{"formula": "antifluorite Na₂O", "xc": "r2SCAN+D3(BJ)", "atomic volume [Å³/atom]": 13, "experimental value": "volume = 14.25 Å³/atom (diffraction)"}
{"formula": "PtAu", "sg": "P4/mmm", "case": "+1% biaxial strain in the (110) plane, other dimensions held", "xc": "PET-OMAD-S (machine-learned potential)", "lowest ω_opt(Γ) (< 0 if imaginary) [cm^-1]": 96.77}
{"formula": "monoclinic TiCrCN", "sg": "No. 8", "xc": "DFT-PBEsol", "density of states N(E) averaged over approximately EF ± 0.4 eV [states/eV per atom]": 0.400, "largest on-site spin moment [Bohr magnetons]": 1.721}
{"formula": "orthorhombic ordered Sn₀.₅Si₀.₅O₂", "sg": "No. 65", "xc": "rVV10", "atomic volume [Å³/atom]": 10}
{"formula": "Sr2CaRu3O9", "sg": "P4/mmm", "xc": "DFT-r2SCAN", "density of states N(E) averaged over approximately EF ± 0.4 eV [states/eV per atom]": 0.267, "spin polarization near EF [%]": -60.41}
{"formula": "GeSn5N8", "sg": "I-4", "xc": "PET-OMat-S (machine-learned potential)", "lowest ω_opt(Γ) (< 0 if imaginary) [cm^-1]": 79.22}
{"formula": "wurtzite GaP", "case": "-1.5% biaxial strain parallel to (0001)", "xc": "DFT-PBE", "cell parameter a [angstrom]": 3.825, "c lattice constant [angstrom]": 6.433, "mass per unit volume [g/cm³]": 4.104, "average nearest-neighbor distance ⟨dNN⟩ [angstrom]": 2.358, "minimum distance from Ga to its nearest neighbors [angstrom]": 2.358, "maximum first-shell Ga–neighbour separation r_max [angstrom]": 2.388, "experimental value": "GaP (P63mc): a = 3.839, c = 6.34 Å (nanostructure, powder X-ray diffraction); unstrained GaP (F-43m): density = 4.13 g/cm³ (theoretical density)"}
{"formula": "monoclinic In₂CuNi", "sg": "No. 12", "xc": "DFT-PBE", "density of states N(E) averaged over approximately EF ± 0.4 eV [states/eV per atom]": 0.369}